First-principles data

Crystal	Space group	Method	Remark	Result	experimental value
orthorhombic YInSe3	Pnma	HSE06	-	calculated smallest direct band-gap energy E_g,dir 1.33 eV	-
monoclinic double perovskite Sr2MnTeO6	-	HSE06	-	calculated smallest direct band-gap energy E_g,dir 2.40 eV	-
hexagonal Ra2CrNbO6	P63/mmc	r²SCAN+U	-	calculated smallest direct band-gap energy E_g,dir 2.25 eV	-
monoclinic CuMgInTe3	Cm	HSE06	-	calculated smallest direct band-gap energy E_g,dir 1.38 eV; calculated band gap with SOC 1.21 eV; density 5.12 g/cc; energy above the convex hull of competing phases 20 meV/atom	-
Ag2HgSiSe4	I-42m	r²SCANh	-	calculated smallest direct band-gap energy E_g,dir 0.96 eV; calculated band gap with SOC 0.88 eV; density 6.13 g/cc; energy above the convex hull of competing phases 12 meV/atom	-
trigonal GaSiO3	P-31m	r²SCAN0	-	calculated smallest direct band-gap energy E_g,dir 6.80 eV; density 4.32 g/cc; energy above the convex hull of competing phases 52 meV/atom	-
monoclinic GeAs	C2/m	HSE06	-	calculated smallest direct band-gap energy E_g,dir 0.95 eV; calculated band gap with SOC 0.94 eV	band gap = 0.8 eV (monoclinic layered, single crystal, 77 K, scanning tunnelling spectroscopy)
orthorhombic La3BiO7	Cmcm	r²SCANh	-	calculated smallest direct band-gap energy E_g,dir 2.98 eV; calculated band gap with SOC 2.74 eV; density 7.01 g/cc; energy above the convex hull of competing phases -59 meV/atom	-
cubic CuInCr4S8	F-43m	HSE06	-	calculated smallest direct band-gap energy E_g,dir 1.84 eV; calculated band gap with SOC 1.83 eV	-
triclinic Zr3SnO8	P1	HSE06	-	calculated smallest direct band-gap energy E_g,dir 5.14 eV	-
rhombohedral SrCa2(PO4)2	R-3m	HSE06	-	calculated smallest direct band-gap energy E_g,dir 7.41 eV; density 3.84 g/cc; energy above the convex hull of competing phases 34 meV/atom	-
ZnAlPS	R3m	HSE06	-	calculated smallest direct band-gap energy E_g,dir 3.12 eV	-
orthorhombic SiSe	Pnma	HSE06	-	calculated smallest direct band-gap energy E_g,dir 0.92 eV	-
orthorhombic GaSb3O6	Cmc21	r²SCANh	-	calculated smallest direct band-gap energy E_g,dir 4.13 eV; calculated band gap with SOC 4.03 eV; density 5.51 g/cc; energy above the convex hull of competing phases 155 meV/atom	-
monoclinic SrBiO3	-	HSE06	-	calculated smallest direct band-gap energy E_g,dir 2.03 eV	-
orthorhombic Ti3SnO8	Immm	HSE06	-	calculated smallest direct band-gap energy E_g,dir 3.44 eV; density 5.03 g/cc; energy above the convex hull of competing phases 50 meV/atom	-
tetragonal EuTb2S4	I-42d	HSE06	4f levels left out	calculated smallest direct band-gap energy E_g,dir 1.64 eV	-
cubic GeTe	Fm-3m	HSE06	-	calculated smallest direct band-gap energy E_g,dir 0.42 eV	-
orthorhombic RbAg2AsS4	I222	HSE06	-	calculated smallest direct band-gap energy E_g,dir 2.12 eV; calculated band gap with SOC 1.97 eV; density 3.98 g/cc; energy above the convex hull of competing phases -10 meV/atom	-
LaAgTiO4	P4/nmm	HSE06	-	calculated smallest direct band-gap energy E_g,dir 3.16 eV; density 6.38 g/cc; energy above the convex hull of competing phases 78 meV/atom	-
rhombohedral BaGa2Sb2O7	R32	HSE06	-	calculated smallest direct band-gap energy E_g,dir 4.69 eV; calculated band gap with SOC 4.42 eV; density 4.80 g/cc; energy above the convex hull of competing phases -4 meV/atom	-
cubic Sc2O3	-	r²SCAN0	-	calculated smallest direct band-gap energy E_g,dir 6.88 eV; density 3.89 g/cc	band gap = 6.0 eV (approximate), density = 3.89 g/cm³ (D5_3)
tetragonal SrLaFeO4	I4mm	HSE06	-	calculated smallest direct band-gap energy E_g,dir 3.62 eV; density 6.10 g/cc; energy above the convex hull of competing phases 15 meV/atom	-
ZnSb2O6	P42/mnm	HSE06	-	calculated smallest direct band-gap energy E_g,dir 2.85 eV; density 6.62 g/cc; energy above the convex hull of competing phases -117 meV/atom	band gap = 3.35 eV (powder, UV-vis diffuse reflectance), density = 6.64 g/cm³ (ordonezite)
tetragonal Ru2Ge3	-	HSE06	-	calculated smallest direct band-gap energy E_g,dir 0.78 eV	band gap = 0.34 eV (tetragonal (high-temperature), high-temperature phase, from resistivity, resistivity vs temperature)
orthorhombic KFeF4	Cmcm	r²SCAN+U	-	calculated smallest direct band-gap energy E_g,dir 3.62 eV	-
BN	F-43m	HSE06	-	calculated smallest direct band-gap energy E_g,dir 10.59 eV	BN (hexagonal (layered), P63/mmc): smallest direct gap = 6.42 eV (film, 300 K, photocurrent excitation spectroscopy)
monoclinic GaPSe2S2	C2	HSEsol	-	calculated smallest direct band-gap energy E_g,dir 2.93 eV; density 3.74 g/cc; energy above the convex hull of competing phases 6 meV/atom	-
ilmenite MgSnO3	-	HSE06	-	calculated smallest direct band-gap energy E_g,dir 4.73 eV	-
cubic MgMo2O4	Fd-3m	r²SCANh	-	calculated smallest direct band-gap energy E_g,dir 2.49 eV; density 5.70 g/cc; energy above the convex hull of competing phases 119 meV/atom	-
triclinic SrMgMn(PO4)2	P-1	r²SCAN+U	-	calculated smallest direct band-gap energy E_g,dir 4.24 eV; calculated band gap with SOC 4.24 eV	-
monoclinic Ba7B4S13	C2/c	HSEsol	-	calculated smallest direct band-gap energy E_g,dir 3.33 eV; density 3.91 g/cc; energy above the convex hull of competing phases -12 meV/atom	-